Calculated properties

## HfZrGe2O8 [I-4], -1.5% biaxial strain in the (001) plane
DFT (PBE) results
volume per atom: 10.5 Å³ per atom

## magnesium titanium oxide MgTiO3 [R3m]
DFT (PBE) results
remark: doubtful: the cell isn't fully relaxed
volume per atom: 12.0 Å³ per atom
experimental value: MgTiO3 (R-3): volume = 10.26 Å³/atom (diffraction)

## lithium zirconium molybdenum oxide Li2ZrMoO6 [R3]
PET-OMAD-S (machine-learned potential) results
volume per atom: 10.6 Å³ per atom

## 8H-ZnS
CHGNet 0.3.0 (machine-learned potential) results
volume per atom: 20.2 Å³ per atom
experimental value: volume = 19.71 Å³/atom (8-layer polytype, diffraction)

## Li2PbGeSe4 [I-4]
DFT (PBEsol) results
volume per atom: 27.2 Å³ per atom

## ordered PtS0.5SeTe0.5 [P3m1]
rev-vdW-DF2 results
volume per atom: 21.9 Å³ per atom

## ordered Mg0.6Zn0.4O [R-3m], at 4 GPa
rigid-ion Morse (force field) results
volume per atom: 9.1 Å³ per atom

## trigonal BaSi2
WC results
volume per atom: 24.7 Å³ per atom
experimental value: volume = 25.20 Å³/atom (diffraction)